Calculations on rutile FeF₂ with DFT-r2SCAN yield a volume of 12.0 Å3/atom. When it is measured, the volume is 12.16 Å³/atom (diffraction).
With DFT-r2SCAN, we obtain for V₂HfTa₂C₅ [Immm] (+1.6% biaxial strain parallel to (010)) a volume of 10.8 Å3/atom.
With DFT-r2SCAN, we obtain for wurtzite ZnO [P63mc] a volume of 11.8 Å3/atom. Experimentally, it has a volume of 11.90 Å³/atom (298 K, diffraction).
Calculations on fcc Ca [Fm-3m] with DFT-PBEsol yield a volume of 40.6 Å3/atom. In experiments on it, the volume is 43.93 Å³/atom (298 K, diffraction).
With PET-OMAD-S (machine-learned potential), we obtain for RbAlO₂ [Fd-3m] a volume of 16.3 Å3/atom. Experiment gives RbAlO2 (Fd-3m) a volume of 15.47 Å³/atom (diffraction).
With rev-vdW-DF2, we obtain for MgSn3O4 [P4mm] a volume of 17.9 Å3/atom.
With WC, we obtain for zinc-blende SiSn a volume of 27.0 Å3/atom.
Calculations on Cu₃MnRhO₅ [P2/m] with PBE+U yield a volume of 11.8 Å3/atom.
With DFT-PBEsol, we obtain for galena (PbS) [Fm-3m] a volume of 25.7 Å3/atom. In experiments on it, the volume is 26.15 Å³/atom (diffraction).
With SevenNet-l3i5 (machine-learned potential), we obtain for Ti2CuNiAl8 [P4/mmm] a volume of 17.8 Å3/atom.
Calculations on HfSn₃O₈ [Pmmm] with DFT-r2SCAN yield a volume of 12.2 Å3/atom.
Calculations on CuBiSeCl₂ [Cmcm] with r²SCAN+D3(BJ) yield a volume of 22.6 Å3/atom.
With DFT-PBEsol, we obtain for BaCa2Ti3O9 [Cmmm] (+1.5% biaxial strain in the (100) plane) a volume of 12.0 Å3/atom.
Calculations on MgCdZn₈Se₁₀ [P3m1] (+3% biaxial strain parallel to (10-10)) with PET-OMAD-S (machine-learned potential) yield a volume of 24.1 Å3/atom.
Calculations on In₂GaAlN₄ [Cm] with GFN1-xTB (tight binding) yield a volume of 14.8 Å3/atom.
With GFN1-xTB (tight binding), we obtain for InAl₂As₃ [P3m1] (+1.6% [0001] uniaxial strain) a volume of 23.3 Å3/atom.
Calculations on PdNiSi2 [P21/m] (-0.75% biaxial strain in the (001) plane) with DFT-PBEsol yield a volume of 13.1 Å3/atom.
With EAM (force field), we obtain for Fe₂Co₂Ni [C2/m] a volume of 11.2 Å3/atom.
With DFT-PBEsol, we obtain for VFe₂Al [Fm-3m] a volume of 11.2 Å3/atom.
With DFT-PBE, we obtain for Na₂TaNbO₆ [R3] a volume of 12.3 Å3/atom.
Calculations on Na₃HfF₈ [Cmcm] (-1.5% biaxial strain parallel to (010)) with PET-OMAD-S (machine-learned potential) yield a volume of 15.2 Å3/atom.
Calculations on SbBN₂ [Cmm2] with optB88-vdW yield a volume of 13.8 Å3/atom.
With DFT-PBE, we obtain for HfZrO₄ [Pmmn] (+3% [010] uniaxial strain) a volume of 11.5 Å3/atom.
Calculations on Cu with revPBE yield a volume of 12.3 Å3/atom. As measured, it has a volume of 11.79 Å³/atom (293 K, diffraction).